amorphous InGaZnO$_4$ generated with a cooling rate of 270 K/ps, In atom (bonded to 5 O; 2.53 Å from the defect) at interstitial H (charge +1; as a hydroxyl; nearest metals Zn at 2.3 Å, In at 2.5 Å, Zn at 2.8 Å, In at 2.9 Å and Zn at 3.1 Å) by r²SCAN (remark: not checked against measurements; a learned potential made the glass; without the cell's charged background, about 0.2 eV higher per unit of positive charge; with the core hole its sign may differ) => In 1s binding energy shift in the initial-state approximation, relative to the In mean in the pristine film 0.04 eV, initial-state In 1s core-level binding energy shift relative to the same atom in the defect-free structure 0.35 eV
alpha-quartz silicon(IV) oxide (space group P3$_2$21), pair made of an As-for-Si substitution and a Ge-for-Si substitution, charge 0, spin 1/2, about C1 symmetry, nucleus: Si with 4 O at 1.61 to 1.62 Å, 3.18 Å from the atom with the most spin by HSE06 (remark: this charge is never the stable one) => Voronoi spin population of the atom 0.005 electrons, net s-electron spin within the atom's projector augmented-wave sphere 0.002 electrons, p contribution to the site's PAW-sphere spin magnetisation 0.003 electrons, d-projected spin magnetization within the atom's PAW sphere 0.001 electrons
reaction Ru(EtCp)* → Ru(cyclo[C(CHCH3)CHCHCHCH])* + H* on Ru(0001) by RPBE//rev-vdW-DF2 => E$_{TS}$ − E$_{IS}$, with the adsorbed reactant as initial state 1.09 eV
Cu (space group Fm-3m), A step (close-packed, with a square microfacet) on the (111) surface, unreconstructed, one layer high, from the vicinal (112) surface with terraces 5.8 Å wide by GGA-PBEsol => decrease in step formation energy per step period upon structural relaxation 40 meV, number of extra broken bonds per step period relative to the terraces (3.03 Å cutoff) 2, translational period parallel to the ledge 2.52 Å, h$_{step}$ 2.06 Å
amorphous In-Ga oxide (In:Ga = 3:1), O atom (bonded to 3 In; 3.03 Å from the defect) at an O vacancy holding one H (charge +1; as H on metal; the missing O was bonded to 1 In and 2 Ga; nearest metals Ga at 1.8 Å, Ga at 2.2 Å, In at 2.3 Å, In at 3.2 Å and Ga at 3.2 Å) by r²SCAN (remark: not checked against measurements; a learned potential made the glass; without the cell's charged background, about 0.2 eV higher per unit of positive charge; with the core hole its sign may differ) => O 1s binding energy shift in the initial-state approximation, relative to the O mean in the pristine film -0.36 eV, initial-state O 1s core-level binding energy shift relative to the same atom in the defect-free structure 0.12 eV
H-terminated AlN(0001)-(2×2) with N adatoms, reaction SiH4(g) + H* → SiH3* + H2(g) (exchange with a surface group; the molecule's H atom bonds to the surface group's H atom, and the rest of the molecule stays on the surface) at a surface N adatom, 1.00 nm² cell by r2SCAN+rVV10 (remark: not checked against measurements; the product isn't quite the equation's) => pre-desorption reaction energy, from separated reactants to adsorbed products 2.27 eV
MgCl$_2$ (10$\bar{1}$4) surface, reaction Mg* + 2 Cl* + 2 HBr(g) → Mg vacancy + MgBr2(g) + 2 HCl(g) at a top Mg atom (originally bonded to 5 Cl), 1.56 nm² cell by r2SCAN+rVV10 (remark: this method missed its lab check on which materials etch) => ΔE$_{rxn}$ per atom removed (overall reaction) 3.20 eV
Cu$_3$Al (space group Pmmn), Cu self-interstitial, with the a axis shorter than b by r²SCAN (remark: a host atom left its site as it relaxed; another form has nearly the same energy) => defect relaxation volume (192-site supercell) 22.5 Å^3, shortest defect–Cu distance 2.14 Å, net atomic charge of the Cu defect atom from Bader analysis -0.82 e
silicon-doped wurtzite Al$_{0.67}$Sc$_{0.33}$N (6.25% of the cation sites) with 2.08% compensating cation vacancies, stress-free, one quasi-random Al28Sc16Si3N48 cell by GGA-PBEsol => piezoelectrically stiffened longitudinal sound velocity along the c axis 8.30 km s⁻¹
single Nb atom on freestanding GaS monolayer with one S vacancy in the top S layer by HSE06+rVV10 on r2SCAN+rVV10 geometries (remark: the same calculation in r2SCAN+rVV10 missed its lab check; the atom pulls one of the sheet's from its place) => binding strength at the deepest site, measured from the isolated atom (positive if bound) 5.46 eV, energy at the penetration transition state, referenced to the free atom -2.31 eV, most favorable site energy, adatom on the perfect sheet as reference -4.09 eV, relative energy of the pass-through transition state (zero: adatom on pristine sheet) -0.94 eV
OH-terminated amorphous HfO$_2$ (6.7 OH nm⁻²), reaction O-[C6H11]* + HfCl4 → O-HfCl3* + [C6H11]Cl at a full inhibitor layer of 3-hexyne (bound by hexyne + H* → C6H11*; 2.5 per nm²), 1.19 nm² cell by r2SCAN+rVV10 (remark: not checked against measurements; one patch of a glass that a learned potential made; the separated products may be too high) => overall energy change of reaction from isolated reactants to isolated products -0.55 eV
gas-phase dissociative ionization e⁻ + CuCl(C2Me2) → CuCl + MeC≡CMe⁺ + 2 e⁻, C2Me2: 2-butyne by B2GP-PLYP-D3(BJ)//ωB97X-D3(BJ) (remark: not checked against measurements) => thermodynamic energy threshold E$_{thr}$ at 0 K 11.24 eV
gaseous Zn(OMe)2, name: dimethoxozinc by ωB97X-D3(BJ) => Hirshfeld charge on Zn 0.66 e, net charge of each methoxo ligand from Hirshfeld analysis -0.33 e
Si (elemental silicon) (space group Fd$\bar{3}$m), decohesion at a (111) layer of titanium atoms substituting for silicon, 1.95 Ti per nm² or 1 per 4 primitive cells of the plane, neutral cell, cut between atomic planes 2.36 Å apart by r²SCAN (remark: not checked against measurements; may depend on the slab's thickness; less certain, as the guest may lift the face's reconstruction) => change in relaxed work of separation per Ti atom (bulk-to-surface segregation energy, negative if embrittling) -1.70 eV, change in relaxed work of separation ΔW$_{sep}$/W$_{sep}$,0 relative to the pure crystal -17.5 %, energy per unit cross-sectional area to cleave into two relaxed surfaces 2.50 J/m^2
NiCp2 adsorbed on bare W(110), coverage 0.88 per nm², intact by vdW-DF2 (remark: the same calculation in r2SCAN+rVV10 missed its lab check; partly dissociated, with a bond stretched by over 18%) => E$_{slab}$+ads − E$_{slab}$ − E$_{ads}$,free -2.94 eV
C11b MoSi$_2$ with Ta substituted on Si sites at the (112)[1$\bar{1}$0] symmetric tilt grain boundary, substituting on the most open Si site, one solute atom per 0.82 nm² by r²SCAN (remark: not checked against measurements) => energy of the segregated solute minus that of the solute on a substitutional site in bulk MoSi$_2$ -0.75 eV
the gas-phase reaction MoHCp(CO)3 → MoHCp(CO)2 + CO by rev-vdW-DF2//PBE0-D3(BJ) (remark: the same calculation in ωB97M-V missed its lab check; a ground state's spin is unsure) => Δ$_r$H(298 K) 230.0 kJ mol⁻¹
CCCCHO* on Mo(110) by RPBE//rev-vdW-DF2 (remark: the same calculation in rev-vdW-DF2 missed its lab check) => formation energy w.r.t. CH$_4$(g) + H$_2$O(g) + H$_2$(g) 5.08 eV
Rh (space group Fm-3m), Ag on Rh's site by RPBE (remark: the same calculation in PBEsol missed its lab check) => relaxation volume ΔV$_{rel}$ 3.6 Å^3, biaxial strain coefficient of the formation energy, (111) plane, tensile strain positive -79 meV/%, strain derivative of the defect formation energy under uniaxial tension along [100] -21 meV/%
Sc$_5$Si$_3$ (space group P6$_3$/mcm) by r2SCAN+rVV10//rev-vdW-DF2 (remark: counts from a magnetic state of an element, which rev-vdW-DF2 finds nonmagnetic) => formation energy per atom -0.84 eV/atom [observed: formation enthalpy -719.1 kJ/mol (solute-solvent drop calorimetry at 1473 K)]
hydroxylated wz-ZnO(0001) with 5.6 OH per nm² in bridging positions, band of the symmetric Mo-O stretch of O bonded to Mo and Zn (mixed with the skeletal bend at Zn bonded to four O; one mode per cell) at the reacting site after the step O-H* + MoO2Cl2 → O-MoO2Cl* + HCl, 1.1 nm² cell by GGA-PBEsol (remark: the slab has an unscreened polarization field; the product may have lower forms) => average length of the stretching bonds 1.787 Å
the gas-phase reaction TaCl2 → TaCl + Cl by CCSD(T)//PBE0-D3(BJ) (remark: a ground state's spin is unsure; spin-orbit coupling is treated only roughly; a large T1 diagnostic; the program warned about an electronic state) => bond dissociation energy at 298 K (as an enthalpy) 534.5 kJ mol⁻¹
InP (indium monophosphide) (space group F$\bar{4}$3m), under a constant hydrostatic pressure of 4 GPa, in tension along [111], other stresses relaxed, stress and strain counted from the hydrostatic state by r²SCAN (remark: past the first instability in r2SCAN) => smallest indium–phosphorus separation at maximum stress between atoms that were neighbours at zero strain 2.55 Å, length of the longest original In–P bond at the stress maximum 2.92 Å
substitutional P at the Al site 5.5 Å below the Al-terminated γ-TiAl(110) surface, indices of the four-atom cell by RPBE on rescaled rev-vdW-DF2 geometries (remark: the same calculation in rev-vdW-DF2 missed its lab check on pure metals) => formation energy of substitutional P at the Al site relative to PH$_3$(g) − 3/2 H$_2$(g) and Al(s) -0.17 eV